Calculated properties

At the HSE06 hybrid DFT level, wurtzite GaN (P63mc, hexagonal) shows a calculated energy band gap of 3.25 eV. Experimentally, it has a band gap of 3.4 eV (hexagonal). According to r2SCAN meta-GGA, Mn4Os3Tc (P-6m2, hexagonal) has a crystal density of 13.48 g/cc, a crystal binding energy relative to isolated atoms of 5.43 eV per atom and a Fermi-level density of states of 0.86 per eV per atom. At the r2SCAN meta-GGA level, Cd6O10Pr2 (Cmc21, orthorhombic) shows a crystal density of 7.41 g/cc and a formation energy ΔEcp relative to the most competing phases of 116 meV/atom. According to a fit to the RPA's screening (on r2SCAN's bands), BeN4Si2Zn (I-4, tetragonal) has a screening parameter of 1.48 Å⁻¹. According to the RPA on formation and cohesion (on r2SCAN's orbitals), α-cristobalite AlO4P has a ΔEf^RPA of -2.86 eV per atom and a RPA atomization energy per atom of 5.60 eV per atom. In experiments on AlO4P (P3221), the formation enthalpy is -1734 kJ/mol (298.15 K, HF solution calorimetry of Juza et al.). At the r2SCAN+rVV10 level, Mn2Te5V (P-1, triclinic) shows an average volume per atom of 25.6 Å³/atom. At the r2SCAN+U level, MoO3Zn (R-3c, rhombohedral) (remark: the magnetic order is undecided) shows a maximum on-site magnetic moment of 1.18 μ_B, a saturation magnetization of 0.42 T and a FM stabilisation energy against the most favourable competing order of 1 meV per magnetic atom. According to DFT (PBEsol), Co3Pd12ScTi4 (10-14) (R3m, rhombohedral) has a specific surface energy of 2.10 J m⁻².